First-principles data

the (100) beta-germanium(II) telluride surface (12.0-Å-thick slab) was studied in PBE (remark: doubtful: the cells may differ in a second way, such as a distortion that only some of them made, so their differences needn't come from the stated change), where its calculated band gap equals 0.44 eV. Measurements on bulk GeTe (distorted rock salt, R3m) find a band gap of 0.6 eV. Within HSE06, the (110) bronze-phase titanium(IV) oxide surface (10.7-Å-thick slab) is found to have a calculated band gap of 4.34 eV. Experiment gives bulk TiO2 (bronze, TiO2(B), C2/m) a band gap of 3.15 eV. Within HSE06@PBE, the (001) surface of KNaTe (space group Pnma) (18.7 Å film) is found to have a calculated band gap of 2.51 eV. Within LDA, a sheet of CrBr3 (space group R-3) (2 layers) is found to have a calculated band gap of 1.22 eV. In experiments on bulk CrBr3 (R-3), the optical gap is 1.48 eV (1.6 K, photoluminescence). Al2O3 (aluminum(III) oxide) (space group No. 160) was studied in rSCAN, where its calculated band gap equals 4.98 eV. When Al2O3 (phase not stated) is measured, the band gap is 9.0 eV. Within r2SCAN, the (11-20) ordered HgS0.5Se0.5 surface (space group No. 156) (4.2-Å-thick slab) is found to have a calculated band gap of 1.58 eV. Within PBE, a (001) film of CaBr2 (about 11 Å thick) is found to have a calculated band gap of 4.20 eV. A two-dimensional (2D) nanosheet of I2 O6 Zn1 (space group No. 143) (2L) was studied in HSE06@PBE, where its calculated band gap equals 4.10 eV. As measured, bulk I2 O6 Zn1 (P21) has a band gap of 3.9 eV (powder, optical absorption edge). The (010) surface of PdPt5Ge3 (space group Amm2) (11.6 Å film) was studied in PBEsol, where its calculated band gap equals 0.00 eV. Within PBEsol, LiNiO2 (lithium nickel dioxide) (space group No. 141) is found to have a calculated band gap of 0.00 eV. Measurements on LiNiO2 (R-3m) find a band gap of 0.4 eV (powder). Within HSE06@PBE, Al1 As2 Ga2 Sb1 (space group No. 44) is found to have a calculated band gap of 1.12 eV. Within PBE+D3, ordered In0.8Al0.2P (space group No. 44) is found to have a calculated band gap of 0.96 eV. Experiment gives In0.8Al0.2P (P63mc) a band gap of 1.8 eV (nanostructure, 300 K, broad cathodoluminescence peak assigned to the shell). A two-dimensional (2D) nanosheet of Pt1 S3 Se3 Sn2 (space group No. 8) (2L) was studied in HSE06@PBE, where its calculated band gap equals 1.64 eV. A (11-20)-oriented surface of ZnSiN2 (zinc silicon nitride) (space group No. 156) (9.1-Å-thick slab) was studied in PBEsol+D3(BJ), where its calculated band gap equals 1.08 eV. A two-dimensional (2D) nanosheet of ordered GeS0.5Se0.5 (space group No. 26) (3L) was studied in HSE06@PBE, where its calculated band gap equals 1.55 eV. Experiment gives bulk GeS0.5Se0.5 (alloy, Pnma) a band gap of 1.38 eV (polarised absorption and photoreflectance). Bi2Se3 (space group Pnma) was studied in PBE, where its calculated band gap equals 1.07 eV. In experiments on Bi2Se3 (tetradymite, R-3m), the band gap is 0.27 eV (298 K). the (100) ordered Ge0.5Si0.5O2 surface (space group No. 65) (6.1-Å-thick slab) was studied in r2SCAN+D3(BJ)-ATM, where its calculated band gap equals 4.15 eV. Within WC, the (11-20) Al1 Ga2 P3 surface (space group No. 156) (7.7-Å-thick slab) is found to have a calculated band gap of 1.16 eV. Within HSE06@PBE, the (100) As1 Ba1 F1 Zn1 surface (space group No. 129) (8.4-Å-thick slab) is found to have a calculated band gap of 1.70 eV. Within LDA, the (10-10) ordered Zr0.5Hf0.5C surface (space group No. 166) (4.7-Å-thick slab) is found to have a calculated band gap of 0.00 eV. Within LDA, Hf2 La1 Na1 O6 (space group No. 44) is found to have a calculated band gap of 4.14 eV. Within RPBE, β-gallium sesquioxide (space group No. 12) is found to have a calculated band gap of 2.26 eV. As measured, it has a band gap of 4.7 eV (beta (monoclinic), XPS O 1s energy loss). Within SCAN, t-hafnium(IV) oxide is found to have a calculated band gap of 5.13 eV. Experimentally, HfO2 (phase not stated) has a band gap of 5.6 eV. Within r2SCAN, the (100) C6 Mo1 Si2 Ti3 surface (space group No. 5) (9.7-Å-thick slab) is found to have a calculated band gap of 0.00 eV. Within PW91, the (111) vacancy-ordered double perovskite dipotassium hexabromoplatinate surface (space group No. 225) (6.1-Å-thick slab) is found to have a calculated band gap of 1.53 eV. Al3 As1 P1 Sb1 (space group No. 20) was studied in r2SCAN, where its calculated band gap equals 1.37 eV. Within HSE06@PBE, a (100) film of Mg4ZnO5 (about 13 Å thick ({211} on the underlying cubic axes), with Sn for the outermost Mg) is found to have a calculated band gap of 2.46 eV. Within PBEsol, the (10-10) Ir1 Mn3 surface (space group No. 194) (13.4-Å-thick slab) (remark: doubtful) is found to have a calculated band gap of 0.00 eV. Experimentally, bulk Ir1 Mn3 (L12 (AuCu3 type), Pm-3m) has a band gap of 0 eV (metallic, no gap). Within PBE+D3(BJ), KAlF4 (potassium aluminium tetrafluoride) (space group No. 119) is found to have a calculated band gap of 6.43 eV. Within PBE+D3(BJ), a sheet of WSSe (space group P-3m1) (4 layers) is found to have a calculated band gap of 0.85 eV. Measurements on WSSe (P3m1) find an optical gap of 1.89 eV (film, 1 layer, 4 K, reflectance contrast and photoluminescence). the (010) O5 Ta1 V1 surface (space group No. 11) (5.6-Å-thick slab) was studied in r2SCAN, where its calculated band gap equals 2.44 eV. Within HSE06@PBE, antifluorite dilithium telluride is found to have a calculated band gap of 3.11 eV.